LDA gives CoNiSi$_3$V [R3m, No. 160] (+1.2% uniaxial strain along [0001]) a calculated band gap of 0.00 eV.
LAK predicts that Mg$_2$Ni [C2/m, No. 12] (at 20 GPa) has a calculated band gap of 0.00 eV.
PBE+D3(BJ) predicts that InB3N3As [Pmm2] has a calculated band gap of 0.33 eV.
PBEsol predicts that rutile-type ZrO2 [P42/mnm] (+1% biaxial strain in the (001) plane, other dimensions held) has a calculated band gap of 3.51 eV. As measured, unstrained ZrO2 (phase not stated) has a band gap of 5.7 eV (approximate).
r²SCAN+rVV10 predicts that NbO$_4$Ti [P$\bar{4}$m2, No. 115] (at 6 GPa) has a calculated band gap of 0.00 eV.
PBE0@PBE gives GaAlN2 [P3m1] (-0.8% biaxial strain in the (11-20) plane) a calculated band gap of 4.63 eV.
HSE06@PBE gives AgAsS2 [R-3] (+2% biaxial strain in the (0001) plane) a calculated band gap of 1.94 eV. Experimentally, unstrained AgAsS2 (C2/c) has a band gap of 1.95 eV (powder, diffuse reflectance absorption edge).
PBE predicts that Al$_2$Ga$_3$InSb$_6$ [P31m, No. 157] has a calculated band gap of 0.00 eV.
HSEsol predicts that Bi$_2$Hg$_3$ [Pn$\bar{3}$m, No. 224] has a calculated band gap of 0.00 eV.
GLLB-SC gives ordered W$_{0.25}$Mo$_{0.75}$S$_{0.75}$Te$_{1.25}$ [Pm, No. 6] a calculated band gap of 1.15 eV.
SCAN gives Ni$_2$PdPt [P4/mmm, No. 123] a calculated band gap of 0.00 eV.
GW (G0W0 from PBE) gives Bi$_2$ClO$_4$Y [P4/mmm, No. 123] (+2.25% uniaxial strain along [001]) a calculated band gap of 2.40 eV. Measurements on unstrained Bi2ClO4Y (P4/mmm) find a band gap of 2.5 eV (powder, diffuse reflectance).
PBEsol predicts that cubic Cl$_6$HfK$_2$ has a calculated band gap of 3.83 eV.
TPSS predicts that ordered In$_{0.4}$Al$_{0.6}$As$_{0.8}$Sb$_{0.2}$ [R3m, No. 160] (+1.6% uniaxial strain along [11-20]) has a calculated band gap of 0.45 eV.
rev-vdW-DF2 predicts that a 2D slab of NbO$_2$ (-1.6% uniaxial strain along a shortest lattice vector) has a calculated band gap of 0.00 eV.
LDA gives O$_2$Ti-II [Pbcn, No. 60] a calculated band gap of 2.60 eV. Measurements on O2Ti (Pbcn) find an optical gap of 3.18 eV (nanostructure, roughly, taken as an indirect gap, at an unstated temperature, by EELS and diffuse reflectance, on a nanocrystalline powder).
LDA predicts that Mg$_4$N$_4$V [P$\bar{4}$3m, No. 215] (+2.4% biaxial strain in the (001) plane, other dimensions held) has a calculated band gap of 0.00 eV.
revTPSS gives NbOS [Cmmm, No. 65] a calculated band gap of 0.00 eV.
PBE gives ordered KTa$_{0.5}$Nb$_{0.5}$O$_3$ [Fm$\bar{3}$m, No. 225] a calculated band gap of 1.91 eV. As measured, KTa0.5Nb0.5O3 (alloy) has a band gap of 3.6 eV.
HSE06@PBE predicts that ordered W$_{0.5}$Mo$_{0.5}$Te$_2$ [P$\bar{6}$m2, No. 187] has a calculated band gap of 1.11 eV.
HSE06 predicts that brannerite-type O$_6$V$_2$Zn (at 4 GPa) has a calculated band gap of 3.47 eV. Experimentally, O6V2Zn (C2/m) at ambient pressure has a band gap of 2.09 eV (powder, diffuse reflectance).
B3LYP predicts that AsCd$_2$Cl [P3m1, No. 156] (+2% uniaxial strain along [0001]) has a calculated band gap of 0.00 eV.
r2SCAN gives LiAgCuTe2 [C2/m] a calculated band gap of 0.00 eV.
HSE06@PBE predicts that willemite-II N$_4$Si$_3$ has a calculated band gap of 5.55 eV. When N4Si3 (amorphous) is measured, the band gap is 5.0 eV (approximate value).
HSE06@PBE gives SZn [P3m1, No. 156] a calculated band gap of 3.17 eV. When SZn (β (cubic)) is measured, the band gap is 3.6 eV (direct).
HSE06@PBE predicts that ordered LiTa$_{0.5}$Nb$_{0.5}$O$_3$ [R$\bar{3}$, No. 148] has a calculated band gap of 4.72 eV.
HSE06@PBE predicts that K2NiF4-type Ca$_2$O$_4$Si has a calculated band gap of 6.40 eV.
PBE0@PBE gives ordered Cs$_{0.5}$Li$_{0.5}$TaO$_3$ [Fm$\bar{3}$m, No. 225] (at 2.5 GPa) a calculated band gap of 4.58 eV.
HSE06@PBE predicts that ordered AgTa$_{0.5}$Nb$_{0.5}$O$_3$ [R$\bar{3}$, No. 148] has a calculated band gap of 3.43 eV.
RPBE predicts that wurtzite CSi (started as wurtzite) has a calculated band gap of 2.42 eV. In the lab, CSi (P63mc) shows a band gap of 3.3 eV (2H).
HSE06@PBE gives a 2D slab of SnTe (+1.5% uniaxial strain in its plane, at right angles to a shortest lattice vector, other dimensions held) (remark: doubtful: the k-points may have missed a band edge, or a crossing of bands) a calculated band gap of 0.84 eV.
HSE06 predicts that Ge$_2$S$_5$Sc$_2$ [P$\bar{3}$m1, No. 164] has a calculated band gap of 1.38 eV.